Q: What does r²SCAN+U give for V2Mg3O5 (No. 166)?
A: The mean atomic volume is 9.6 A^3/atom.

Task: estimate the DFT (r2SCAN) result for WNa4O5 (No. 2).
Answer: mean atomic volume 11.9 A^3/atom

Task: estimate the r²SCAN+rVV10 result for Cd4AsPI2 (No. 121).
Answer: mean atomic volume 32.2 A^3/atom

Task: estimate the DFT (r2SCAN) result for GeS2 (No. 152).
Answer: mean atomic volume 23.4 A^3/atom
As measured, GeS2 (I-42d) has a volume of 22.88 Å³/atom (diffraction).

Q: What does DFT (r2SCAN) give for RuBa3P3 (No. 2)?
A: The mean atomic volume is 28.6 A^3/atom.

Task: estimate the r²SCAN+rVV10 result for La2ZnRhSe6 (P21/c).
Answer: mean atomic volume 22.8 A^3/atom

Task: estimate the DFT (r2SCAN) result for W7Sc (No. 123).
Answer: mean atomic volume 16.5 A^3/atom

Q: What does r²SCAN+rVV10 give for Y2MoO7 (No. 13)?
A: The mean atomic volume is 12.6 A^3/atom.

Q: What does DFT (r2SCAN) give for ZnPdNa (No. 139)?
A: The mean atomic volume is 19.7 A^3/atom.

Q: What does DFT (r2SCAN) give for Fe3MoSc2 (No. 194)?
A: The mean atomic volume is 15.4 A^3/atom.

Q: What does DFT (r2SCAN) give for AlBiO3 (No. 33) (ISPIN = 1)?
A: The mean atomic volume is 16.4 A^3/atom.

Q: What does DFT (r2SCAN) give for Ta3CN (No. 160)?
A: The mean atomic volume is 12.5 A^3/atom.